formula  space group  system  functional  remark  result  experimental value
SiGeN$_{2}$  Pmn2$_{1}$  -  LDA  -  hole effective mass (harmonic mean over directions) 0.364 m_0  -
mercury gallium chloride HgGaCl  P3m1  -  LDA  -  CBM effective mass 0.32 m_0  -
intermetallic TiVMoCu  F$\bar{4}$3m  -  optB88-vdW  -  near-Fermi-level density of states (DOS, window half-width ≈ 0.2 eV) 1.240 states/eV per atom; average band velocity magnitude at E$_{F}$ 2.562 10⁵ m/s  -
cesium rubidium tungsten chloride Cs$_{2}$RbWCl$_{6}$  Fm$\bar{3}$m  -  r²SCAN+D3(BJ)  -  volume per atom 32.1 Å3/atom  -
intermetallic Mg$_{4}$In$_{3}$Ga  P4/mmm  -  PBEsol  -  ΔH$_{f}$ -0.13 eV/atom  -
intermetallic PdSn$_{2}$  Fm$\bar{3}$m  -  MACE-MPA-0 (machine-learned potential)  -  ΔH$_{f}$ -0.39 eV/atom  PdSn2 (I41/acd): formation enthalpy -150 kJ/mol (at 300 K, by direct drop calorimetry)
AuCu6Zn  P4/mmm  on the lattice of NiCu6Zn  HSE06  -  theoretical electronic band gap 0.00 eV  -
molybdenum tantalum niobium carbide Mo$_{3}$Ta$_{2}$NbC$_{6}$  P$\bar{3}$m1  -  PET-OMAD-S (machine-learned potential)  without LO-TO splitting  highest-frequency Γ mode without LO–TO splitting 699 cm^-1  -
intermetallic TaAu$_{5}$  C2/m  +3% (001) biaxial strain  EAM (force field)  doubtful: it relaxed to a cell whose proportions differ from the given one's by over 8%; without LO-TO splitting  highest-frequency Γ mode without LO–TO splitting 127 cm^-1  -
intermetallic Ca$_{2}$Rh$_{3}$Zn  R$\bar{3}$m  -  HSEsol  -  near-Fermi-level density of states (DOS, window half-width ≈ 0.2 eV) 0.361 states/eV per atom  -
In$_{4}$BP$_{2}$As$_{3}$  R3m  -  r2SCAN  -  near-Fermi-level density of states (DOS, window half-width ≈ 0.2 eV) 0.035 states/eV per atom  -
MoTi3CN  Amm2  -  vdW-DF  -  near-Fermi-level density of states (DOS, window half-width ≈ 0.2 eV) 0.603 states/eV per atom  -
RbTlSn2Cl6  R3  on the lattice of RbTlPb2Cl6  PBEsol  -  lowest Γ-point phonon frequency excluding acoustic modes (imaginary reported as negative) 38.79 cm^-1  -
Pt$_{5}$IrGe$_{2}$Si  Amm2  -  OFR2  -  volume per atom 15.1 Å3/atom  -
indium aluminum nitride InAl$_{2}$N$_{3}$  P3m1  under uniaxial strain of -1% in the [0001] direction  r2SCAN  -  mean transverse strain ε$_{trans}$ 0.211 %  -
manganese indium gallium telluride MnInGaTe$_{4}$  I$\bar{4}$  -  PBEsol+SOC  not the ground state  max. atomic spin moment m$_{s}$ 4.109 μ_B; magnitude of the largest atomic orbital magnetic moment 0.038 μ_B  -